Computed values

We ran LDA on the (0001) surface of Al2Cu (P-3m1) (18.7 Å film) (remark: doubtful: it includes the strain energy of another functional's geometry) and found that its surface energy σ is 1.45 J m⁻².
We ran GGA-PBE on the (11-20) surface of rhombohedral Bi (R-3m) (6.9 Å film) and found that its ionization energy is 4.42 eV.
When the H_i[0] defect in TiNb2MoN4 (P2/m) (32-atom simulation cell) is calculated with GGA-PBEsol, the largest atomic shift in the host crystal is 0.090 Å.
When the (100) surface of AgCuIn4 (I422) (10.2 Å film) is calculated with r²SCAN (remark: doubtful), the DOS within ~0.2 eV of EF is 0.446 states/eV per atom.
When a (100) slab of Li2MgZrO4 (I-4m2) (slab thickness = 6.3 Å) is calculated with MACE-MPA-0 (machine-learned potential), the surface energy σ is 0.81 J m⁻².
We ran GGA-PBEsol on CsKAgInCl6 (F-43m) and found that its maximum zone-centre vibrational frequency of the computational cell is 286.6 cm-1.
When a (110) slab of TiCo2Al (P4/mmm) (slab thickness = 6.2 Å) is calculated with GGA-PBE, the WF is 4.54 eV.
When a (010) slab of Al3P2As (Imm2) (slab thickness = 11.7 Å) is calculated with GGA-PBEsol, the electron affinity (EA) is 4.55 eV.
We ran PBE+D3 on a (001) slab of alpha-cristobalite germanium dioxide (P4_12_12) (slab thickness = 7.2 Å) and found that its surface energy σ is 1.49 J m⁻².
We ran GGA-PBEsol on ordered SnSi0.5Ge2.5Pb (C2) and found that its D_calc is 6.194 g/cc, its average nearest-neighbor distance is 2.543 Å, its length of lattice vector a is 13.53 Å, its b-axis lattice constant is 6.080 Å, its length of lattice vector c is 9.576 Å and its angle β between the conventional lattice vectors a and c is 134.8 °.
When a (001) slab of B1 niobium carbide (slab thickness = 17.9 Å) is calculated with GGA-PBE, the WF is 3.67 eV. When NbC (Fm-3m) is measured, the work function is 3.8 eV.
We ran GGA-PBEsol on the (001) surface of α-Sr2VO4 (I4/mmm) (6.4 Å film) (remark: doubtful: it includes the strain energy of another functional's geometry) and found that its surface energy σ is 0.70 J m⁻².
When CaBe2Ge2 (P4/nmm) is calculated with GGA-PBE, the volume is 16.1 Å³ per atom. As measured, CaBe2Ge2 (P4/nmm) has a volume of 16.03 Å³/atom (diffraction).
When a (010) slab of RuAl2N3 (Pmmn) (slab thickness = 6.2 Å) is calculated with GGA-PBE (remark: doubtful: it includes the strain energy of another functional's geometry), the surface energy σ is 1.09 J m⁻².
We ran GGA-PBEsol on a (110) slab of zinc-blende TlBi (slab thickness = 19.4 Å) and found that its WF is 4.23 eV.
We ran MACE-MPA-0+D3(BJ) (machine-learned potential) on a two-dimensional (2D) nanosheet of 2H-tin disulfide (4 monolayers) and found that its cleavage energy is 0.35 J m⁻².